Simulation summary

crystal  symmetry  case  experiment  theory  remark  result
TiZnCd2In3  C2/m  -  -  HSE06 hybrid DFT  -  average volume per atom 22 A^3/atom
trigonal La₃LuSc₂O₉  P3m1  -1% (0001) biaxial strain  -  B3PW91  -  calculated bandgap 4.8 eV
monoclinic ZnSnGeO₅  C2/c  -  -  r2SCAN meta-GGA  -  E_f -1.8 eV per atom
orthorhombic Sc₂S₂Te  Immm  +3% (001) biaxial strain  -  DFT (PBEsol)  -  average volume per atom 25 A^3/atom
Hf3FeIr2  P4/mmm  -1.2% biaxial strain in the (001) plane  -  SOGGA  doubtful  net spin moment 0.2 μB per atom
monoclinic Ca₂WSeO₈  P2/c  uniaxial [100] strain of +2.25%, laterally clamped  -  N12-SX  -  calculated bandgap 5.9 eV
Ca2Al2O5  Ima2  at 2 GPa  -  DFT (PBEsol)  -  average volume per atom 11 A^3/atom
monoclinic BaGe₃Te₄  Pm  +1.5% (100) biaxial strain  -  r2SCAN meta-GGA  -  me* 0.35 m0
hexagonal NbB₂  -  -  band gap 0 eV (a metal, no gap)  BLYP  -  calculated bandgap 0.0 eV
Zr3SnSi  Cmmm  -  -  PET-OMat-S (machine-learned potential)  -  E_f -0.7 eV per atom
HfV2C2  Immm  -  -  PBEsol+DMFT  -  max. long-lived d moment (PM state) 0.097 μB; largest equal-time local magnetic moment of any d shell 1.747 μB; quasi-particle mass in units of the bare band mass 1.161
orthorhombic WCrPt₂  Cmmm  -  -  SevenNet-l3i5 (machine-learned potential)  not the ground state  lowest ω_opt(Γ) (< 0 if imaginary) 47.05 1/cm
CoFe5  Amm2  -  -  PBEsol+DMFT  -  max. long-lived d moment (PM state) 0.506 μB; largest equal-time local magnetic moment of any d shell 1.908 μB; quasi-particle mass in units of the bare band mass 1.597
rhombohedral KRhSe₂  R-3m  -  -  DFT (PBEsol)  -  cell parameter a 3.846 angstrom; unit cell dimension c 20.88 angstrom; mass per unit volume 5.584 g/cm3; average nearest-neighbor distance 2.683 angstrom
monoclinic CsBi₄Te₆  C2/m  -  -  r2SCAN meta-GGA  -  me* 0.26 m0
tetragonal Ti₅Ni₃  P4/mmm  -1.2% (001) biaxial strain  -  r2SCAN meta-GGA  -  DOS near EF (about ±0.2 eV) 0.970 states/eV per atom; total energy per atom referenced to zero strain 2.288 meV per atom; mean in-plane stress (negative in compression) -1.832 GPa